SCAN predicts that GaO (P63mc) has a cell volume per atom of 13.3 Å3/atom.
SevenNet-l3i5+D3(BJ) (machine-learned potential) predicts that Sn4TiS4Se6 (P3m1) (+0.75% biaxial strain in the (0001) plane) has a cell volume per atom of 23.8 Å3/atom.
HSEsol predicts that TlK2PO4 (I-42m) has a cell volume per atom of 17.4 Å3/atom.
WC predicts that Ca3SeC3 (P-6m2) (uniaxial strain ∥ [0001]: -2.25%) has a cell volume per atom of 18.2 Å3/atom.
SevenNet-0 (machine-learned potential) predicts that Cu2PtCo (C2/m) has a cell volume per atom of 13.1 Å3/atom.
HISS gives AlGaBSb3 (Cm) a cell volume per atom of 24.9 Å3/atom.
GGA-PBEsol gives Ba2YAuO6 (Fm-3m) a cell volume per atom of 14.5 Å3/atom.
GGA-PBEsol gives Al2InGa4N7 (R3m) a cell volume per atom of 9.5 Å3/atom.
MS1 gives In6PAs4Sb (P3m1) a cell volume per atom of 29.3 Å3/atom.
In experiments on HfN (Fm-3m), the volume is 11.53 Å³/atom (diffraction). vdW-DF3-opt1 predicts that B1 hafnium(III) nitride has a cell volume per atom of 11.4 Å3/atom.
PET-MAD-S 1.6+D3(BJ) (machine-learned potential) gives In3GaN2As2 (Cm) (-1% biaxial strain in the (010) plane) a cell volume per atom of 19.4 Å3/atom.
Experiment gives AgGaO2 (Pna21) a volume of 13.59 Å³/atom (293 K, diffraction). BLYP+D3(BJ) predicts that delafossite silver gallate (R-3m) has a cell volume per atom of 12.5 Å3/atom.
BEEF-vdW predicts that ZrPt3S5Te3 (P3m1) has a cell volume per atom of 24.1 Å3/atom.
r²SCAN+D3(BJ) predicts that Zr2SnAsTe2 (P-4m2) has a cell volume per atom of 23.1 Å3/atom.
MS0 gives AlOsMoLi (F-43m) (+2.4% equibiaxial strain in (001)) a cell volume per atom of 13.9 Å3/atom.
vdW-DF2 predicts that BiAuBa2 (Fm-3m) has a cell volume per atom of 39.8 Å3/atom.